Calculated properties

| compound | symmetry | system | functional | result | experimental value |
|---|---|---|---|---|---|
| Pt6MnTi5 | Immm | - | DFT (r2SCAN) | cell length a 3.994 angstrom; lattice constant b 7.647 angstrom; length of lattice vector c 11.98 angstrom; density 13.29 g/cc; average distance from each atom to its closest neighbor 2.745 angstrom; min. internuclear distance 2.734 angstrom | - |
| Ag2Co3 | P3m1 | substitutional nickel on the cobalt site (Ni_Co) (site 5 of 6), 16.7% Ni doping | DFT (r2SCAN) | cell length a 2.673 angstrom; length of lattice vector c 21.80 angstrom; doped-site bond distance d_avg, averaged over the 12 nearest neighbours 2.632 angstrom; relative change in volume per atom -0.326 % | - |
| PdCo3N | Pm-3m | substitutional indium on the palladium site (In_Pd), 1 in every 8 substituted | DFT (r2SCAN) | cell length a 3.795 angstrom; doped-site bond distance d_avg, averaged over the 12 nearest neighbours 2.698 angstrom; relative change in volume per atom 0.435 % | - |
| PbFrF3 | Pm-3m | - | DFT (r2SCAN) | cell length a 4.854 angstrom | - |
| Al3GaIn5As9 | P1 | distant pair | hybrid DFT (HSE06) | cell length a 9.346 angstrom; lattice constant b 11.07 angstrom; length of lattice vector c 11.07 angstrom; d_min(Ga–Ga) 7.122 angstrom | - |
| SnCoHf | P-62c | - | DFT (r2SCAN) | cell length a 7.059 angstrom; length of lattice vector c 7.115 angstrom | a = 7.131, c = 7.054 Å (single crystal, single-crystal X-ray diffraction) |
| Ga2In4As5Sb | P2 | substitutional aluminum on the indium site (Al_In), 1 in every 8 substituted | DFT (r2SCAN) | cell length a 5.997 angstrom; lattice constant b 5.996 angstrom; length of lattice vector c 9.498 angstrom; doped-site bond distance d_avg, averaged over the 4 nearest neighbours 2.525 angstrom; relative change in volume per atom -1.873 % | - |
| Rh3HfGe2 | P6_3/mmc | - | DFT (r2SCAN) | cell length a 4.244 angstrom; length of lattice vector c 11.65 angstrom | - |
| V3SiC | Pnma | - | DFT (r2SCAN) | cell length a 6.779 angstrom; lattice constant b 3.014 angstrom; length of lattice vector c 11.14 angstrom; density 5.627 g/cc; average distance from each atom to its closest neighbor 2.093 angstrom; min. internuclear distance 1.970 angstrom | - |
| Hg2Cd3S4Te | Imm2 | - | DFT (r2SCAN) | cell length a 4.288 angstrom; lattice constant b 4.291 angstrom; length of lattice vector c 29.77 angstrom | - |
| Fe4MoTa | F-43m | substitutional tungsten on the molybdenum site (W_Mo), 1 in every 4 substituted | DFT (r2SCAN) | cell length a 6.818 angstrom; doped-site bond distance d_avg, averaged over the 16 nearest neighbours 2.856 angstrom; relative change in volume per atom -0.158 % | - |
| wurtzite MgSe | P63mc | I substituting for Se, 1 in 36 | DFT (r2SCAN) | cell length a 4.243 angstrom; length of lattice vector c 6.854 angstrom; doped-site bond distance d_avg, averaged over the 4 nearest neighbours 2.947 angstrom; relative change in volume per atom 1.574 % | - |